We ran HSE06@PBE on B1 LiF (under 10 GPa pressure) and found that its computed smallest direct gap is 12.71 eV. Experiment gives LiF (Fm-3m) at ambient pressure an optical gap of 12.61 eV (at an unstated temperature).

When BAlN2 (P3m1) is calculated with GW (G₀W₀@PBE), the computed smallest direct gap is 6.470 eV.

When PbRb2SeSO6 (R-3m) is calculated with HSE06, the computed smallest direct gap is 4.572 eV.

When FeRuS4 (P2/m) ((010)-plane biaxial strain: +1%) is calculated with GW (G₀W₀@PBEsol), the computed smallest direct gap is 1.027 eV.